Calculated properties

Mo3ReS8 (Pmm2), +3% [100] uniaxial strain
functional: PBE+D3(BJ)
unit-cell parameter a: 3.226 angstrom
length of lattice vector b: 11.96 angstrom
lattice parameter c: 5.413 angstrom
ρ: 5.810 g/cm³
avg. NN distance rNN: 2.388 angstrom
d_min(Mo–first shell): 2.392 angstrom

orthorhombic lead zirconium oxide
functional: DFT (r2SCAN)
unit-cell parameter a: 5.915 angstrom
length of lattice vector b: 11.83 angstrom
lattice parameter c: 8.226 angstrom
ρ: 7.997 g/cm³
avg. NN distance rNN: 2.156 angstrom
shortest distance between lead and a neighbouring atom: 2.422 angstrom
lab value: a = 5.884, b = 11.786, c = 8.228 Å (orthorhombic antiferroelectric perovskite, 300 K, Pbam setting, powder XRD, on the paper's own axes), density 8.3 g/cm³

Sr3Zr2NbO9 (P-3m1), +1.5% uniaxial strain along [11-20]
functional: DFT (PBE)
unit-cell parameter a: 5.854 angstrom
lattice parameter c: 7.121 angstrom
ρ: 5.311 g/cm³
mean ε_trans: -0.460 %

AlB2-type molybdenum diboride, -2% (0001) biaxial strain
functional: DFT (PBEsol)
unit-cell parameter a: 2.956 angstrom
lattice parameter c: 3.351 angstrom
ρ: 7.697 g/cm³
avg. NN distance rNN: 1.935 angstrom
d_min(B–first shell): 1.707 angstrom
largest B–ligand distance in the first coordination shell: 1.707 angstrom
lab value: unstrained MoB2 (AlB2 (C32) type, P6/mmm): a = 3.05 Å (boron-deficient, near 70 at.% B, X-ray diffraction); unstrained MoB2 (AlB2 type, P6/mmm): density 7.78 g/cm³ (X-ray density)

VHfTaC3 (P-3m1), -0.8% [0001] uniaxial strain
functional: DFT (PBE)
unit-cell parameter a: 3.162 angstrom
lattice parameter c: 15.12 angstrom
ρ: 11.32 g/cm³
avg. NN distance rNN: 2.194 angstrom
d_min(Hf–first shell): 2.256 angstrom
largest Hf–ligand distance in the first coordination shell: 2.309 angstrom

HfSi2O6 (C222), pressure: 2 GPa
functional: DFT (PBEsol)
unit-cell parameter a: 5.154 angstrom
length of lattice vector b: 9.749 angstrom
lattice parameter c: 5.955 angstrom
ρ: 3.670 g/cm³
avg. NN distance rNN: 1.649 angstrom
⟨dNN⟩ (Hf site, 4-fold coordination): 1.925 angstrom

PtNi4 (C2/m), treated as non-magnetic
functional: DFT (PBEsol)
unit-cell parameter a: 8.339 angstrom
length of lattice vector b: 2.596 angstrom
lattice parameter c: 6.143 angstrom
ρ: 12.55 g/cm³
avg. NN distance rNN: 2.449 angstrom

MnFeCoNi5 (Pmm2), +0.5% (001) biaxial strain
functional: DFT (PBEsol)
unit-cell parameter a: 3.495 angstrom
length of lattice vector b: 3.548 angstrom
lattice parameter c: 6.929 angstrom
ρ: 8.951 g/cm³
avg. NN distance rNN: 2.448 angstrom
d_min(Mn–first shell): 2.480 angstrom

TaSi2CGe2 (P3m1), pressure: 12 GPa
functional: DFT (PBEsol)
remark: doubtful: the cells may differ in a second way, such as a distortion that only some of them made, so their differences needn't come from the stated change
unit-cell parameter a: 2.924 angstrom
lattice parameter c: 11.46 angstrom
ρ: 7.715 g/cm³
avg. NN distance rNN: 2.167 angstrom
d_min(Ge–first shell): 2.358 angstrom
largest Ge–ligand distance in the first coordination shell: 2.657 angstrom

Sr2WO5 (Pnma), +2% (001) biaxial strain
functional: DFT (PBE)
unit-cell parameter a: 7.477 angstrom
length of lattice vector b: 5.712 angstrom
lattice parameter c: 10.86 angstrom
ρ: 6.287 g/cm³
avg. NN distance rNN: 2.062 angstrom
d_min(O–first shell): 1.847 angstrom

KLaSiS4 (P2_1/m), -1% [100] uniaxial strain
functional: DFT (r2SCAN)
unit-cell parameter a: 6.546 angstrom
length of lattice vector b: 6.632 angstrom
lattice parameter c: 8.744 angstrom
ρ: 3.062 g/cm³
avg. NN distance rNN: 2.388 angstrom
d_min(La–first shell): 2.886 angstrom
lab value: unstrained KLaSiS4 (monoclinic): density 3.127 g/cm³ (single crystal, from X-ray cell)

In2TeS (Fmmm)
functional: DFT (LDA)
unit-cell parameter a: 6.845 angstrom
length of lattice vector b: 11.14 angstrom
lattice parameter c: 11.15 angstrom
ρ: 6.081 g/cm³
avg. NN distance rNN: 2.779 angstrom
d_min(Te–first shell): 2.791 angstrom

LaLuIn2O6 (R32)
functional: DFT (PBEsol)
unit-cell parameter a: 5.793 angstrom
lattice parameter c: 13.86 angstrom
ρ: 7.908 g/cm³
avg. NN distance rNN: 2.148 angstrom

Sc3Co2Ge3 (Cmcm), -1% (001) biaxial strain
functional: DFT (r2SCAN)
unit-cell parameter a: 3.969 angstrom
length of lattice vector b: 9.752 angstrom
lattice parameter c: 13.33 angstrom
ρ: 6.057 g/cm³
avg. NN distance rNN: 2.501 angstrom
d_min(Ge–first shell): 2.295 angstrom
lab value: Sc3Co2Ge3 (Cmcm): a = 4.078, b = 9.93, c = 13.243 Å (diffraction, on the paper's own axes)

TiTaSi2 (P-6m2)
functional: DFT (PBEsol)
unit-cell parameter a: 2.907 angstrom
lattice parameter c: 8.265 angstrom
ρ: 7.822 g/cm³
avg. NN distance rNN: 2.648 angstrom
d_min(Ta–first shell): 2.691 angstrom
largest Ta–ligand distance in the first coordination shell: 2.907 angstrom

SnGeO4 (P2_1/c), +1% (001) biaxial strain
functional: DFT (PBE)
unit-cell parameter a: 5.596 angstrom
length of lattice vector b: 4.740 angstrom
lattice parameter c: 5.538 angstrom
ρ: 6.268 g/cm³
avg. NN distance rNN: 1.937 angstrom
d_min(Ge–first shell): 1.897 angstrom

RuCuAl4 (P2_1/m), +1.5% [001] uniaxial strain
functional: DFT (PBEsol)
unit-cell parameter a: 4.105 angstrom
length of lattice vector b: 5.588 angstrom
lattice parameter c: 8.402 angstrom
ρ: 4.706 g/cm³
avg. NN distance rNN: 2.487 angstrom
d_min(Al–first shell): 2.481 angstrom

copper(I) gallium oxide (Cmc2_1), pressure: 5 GPa
functional: DFT (PBEsol)
unit-cell parameter a: 3.120 angstrom
length of lattice vector b: 5.848 angstrom
lattice parameter c: 9.604 angstrom
ρ: 6.265 g/cm³
avg. NN distance rNN: 1.862 angstrom
d_min(O–first shell): 1.821 angstrom
lab value: CuGaO2 (R-3m) at ambient pressure: density 6.034 g/cm³ (X-ray)

NiCu5 (C2/m), -1% (001) biaxial strain
functional: DFT (r2SCAN)
unit-cell parameter a: 4.311 angstrom
length of lattice vector b: 7.479 angstrom
lattice parameter c: 4.372 angstrom
ρ: 9.372 g/cm³
avg. NN distance rNN: 2.484 angstrom
d_min(Ni–first shell): 2.491 angstrom

rock-salt ScN (Fm-3m)
functional: DFT (PBEsol)
unit-cell parameter a: 4.473 angstrom
ρ: 4.377 g/cm³
avg. NN distance rNN: 2.236 angstrom
shortest distance between scandium and a neighbouring atom: 2.236 angstrom
lab value: a = 4.51 Å (rock-salt), density 4.21 g/cm³ (cubic, theoretical density)

CaPd5 (P6/mmm), +0.8% (0001) biaxial strain
functional: DFT (PBEsol)
unit-cell parameter a: 5.299 angstrom
lattice parameter c: 4.360 angstrom
ρ: 8.961 g/cm³
avg. NN distance rNN: 2.722 angstrom
d_min(Ca–first shell): 3.060 angstrom
largest Ca–ligand distance in the first coordination shell: 3.431 angstrom
lab value: unstrained CaPd5 (P6/mmm): a = 5.147, c = 4.224 Å (diffraction)

InGaAl2Sb4 (Pmm2), pressure: 4 GPa
functional: DFT (PBEsol)
unit-cell parameter a: 4.317 angstrom
length of lattice vector b: 8.654 angstrom
lattice parameter c: 6.072 angstrom
ρ: 5.311 g/cm³
avg. NN distance rNN: 2.617 angstrom
d_min(Sb–first shell): 2.586 angstrom

ZrTi3O8 (Pm), -2% [100] uniaxial strain
functional: DFT (PBEsol)
unit-cell parameter a: 5.916 angstrom
length of lattice vector b: 3.775 angstrom
lattice parameter c: 9.253 angstrom
ρ: 2.916 g/cm³
avg. NN distance rNN: 1.854 angstrom
d_min(Zr–first shell): 1.929 angstrom

CdI2-type hafnium(IV) sulfide
functional: PBE+D3(BJ)
unit-cell parameter a: 3.606 angstrom
lattice parameter c: 5.768 angstrom
ρ: 6.203 g/cm³
avg. NN distance rNN: 2.541 angstrom
shortest distance between hafnium and a neighbouring atom: 2.541 angstrom
lab value: a = 3.63, c = 5.854 Å (1T), density 6.03 g/cm³ (hexagonal, theoretical density)

TiW4Ru5 (P4/mmm), +0.8% biaxial strain in the (001) plane
functional: DFT (r2SCAN)
unit-cell parameter a: 2.892 angstrom
lattice parameter c: 17.75 angstrom
ρ: 14.41 g/cm³
avg. NN distance rNN: 2.692 angstrom
d_min(W–first shell): 2.730 angstrom
largest W–ligand distance in the first coordination shell: 2.892 angstrom

CaPbTi2O6 (Amm2)
functional: DFT (PBE)
unit-cell parameter a: 3.761 angstrom
length of lattice vector b: 7.608 angstrom
lattice parameter c: 9.270 angstrom
ρ: 5.496 g/cm³
avg. NN distance rNN: 1.969 angstrom

La2NP (R-3m), +0.5% (0001) biaxial strain
functional: DFT (PBE)
unit-cell parameter a: 4.005 angstrom
lattice parameter c: 19.85 angstrom
ρ: 5.832 g/cm³
avg. NN distance rNN: 2.791 angstrom
d_min(N–first shell): 2.735 angstrom
largest N–ligand distance in the first coordination shell: 2.735 angstrom

Mo2Se3Te (P3m1), -1.5% biaxial strain in the (0001) plane
functional: PBE+D3(BJ)
unit-cell parameter a: 3.281 angstrom
lattice parameter c: 13.05 angstrom
ρ: 7.593 g/cm³
avg. NN distance rNN: 2.552 angstrom
d_min(Mo–first shell): 2.516 angstrom
largest Mo–ligand distance in the first coordination shell: 2.698 angstrom

LiSrMnF6 (Cc)
functional: PBE+U
unit-cell parameter a: 5.189 angstrom
length of lattice vector b: 9.326 angstrom
lattice parameter c: 10.55 angstrom
lattice angle β of the conventional cell: 91.10 degrees

Y2CoAgBi2 (R3m), -2% (0001) biaxial strain
functional: DFT (PBEsol)
unit-cell parameter a: 4.552 angstrom
lattice parameter c: 23.08 angstrom
ρ: 9.173 g/cm³
avg. NN distance rNN: 2.734 angstrom
d_min(Ag–first shell): 2.858 angstrom
largest Ag–ligand distance in the first coordination shell: 3.015 angstrom

tricesium arsenide (Fm-3m), pressure: 2 GPa
functional: DFT (PBEsol)
unit-cell parameter a: 8.380 angstrom
ρ: 5.347 g/cm³
avg. NN distance rNN: 3.628 angstrom
⟨dNN⟩ (As site, 8-fold coordination): 3.628 angstrom

Co3ZnFe8O16 (P-4m2)
functional: PBE+U
unit-cell parameter a: 6.026 angstrom
lattice parameter c: 8.525 angstrom